| crystal | symmetry | case | method | remark | formation energy per atom [eV per atom] | measured |
|---|---|---|---|---|---|---|
| HfTaNbC3 | No. 44 | - | r2SCAN+D3(BJ) | - | -0.9 | - |
| MgAl2S4 | Fd-3m | - | DFT-LDA | doubtful: it includes the strain energy of another functional's geometry | -1.3 | - |
| hafnium titanate | No. 18 | - | DFT (PBE) | doubtful: it includes the strain energy of another functional's geometry | -3.3 | HfTiO4 (orthorhombic alpha-PbO2 type, disordered, Pbcn): formation enthalpy = -2034 kJ/mol, or -3.513 eV/atom (powder, 298 K, oxide-melt solution calorimetry with tabulated oxide enthalpies) |
| TiNbSi4 | No. 22 | - | DFT (PBE) | doubtful: it includes the strain energy of another functional's geometry | -0.6 | - |
| Sb2Se2Te | No. 160 | free-standing 2D crystal, 1 monolayer | PET-MAD-S 1.6+D3(BJ) (machine-learned potential) | - | -0.2 | - |
| GaAlSe3 | No. 8 | - | r2SCAN meta-GGA | doubtful: it includes the strain energy of another functional's geometry | -0.7 | - |
| lutetium orthotantalate | No. 141 | - | MACE-MPA-0 (machine-learned potential) | - | -3.3 | - |
| TiPdSi2 | P21/m | - | PBE+rVV10L | doubtful: it includes the strain energy of another functional's geometry | -0.5 | - |
| TaPbPCl | No. 156 | - | SevenNet-l3i5 (machine-learned potential) | doubtful: it includes the strain energy of another functional's geometry | -0.6 | - |
| Mg3Cd2Zn3S8 | No. 35 | - | PET-OMat-S (machine-learned potential) | - | -1.0 | - |
| BaSrSnPbO6 | No. 216 | - | DFT (PBEsol) | - | -2.0 | - |
| WMo2ReSe8 | No. 44 | - | r2SCAN+D3(BJ) | - | -0.6 | - |
| MnCoPt3Ni3 | No. 99 | - | MACE-MPA-0 (machine-learned potential) | - | -0.1 | - |
| Al3InGa4Sb8 | P1 | - | r2SCAN meta-GGA | doubtful: it includes the strain energy of another functional's geometry | -0.2 | - |
| MoRu | No. 187 | - | PET-MAD-S 1.6 (machine-learned potential) | - | 0.1 | - |
| Th2Cu | No. 140 | - | PET-MAD-S 1.6 (machine-learned potential) | - | -0.2 | - |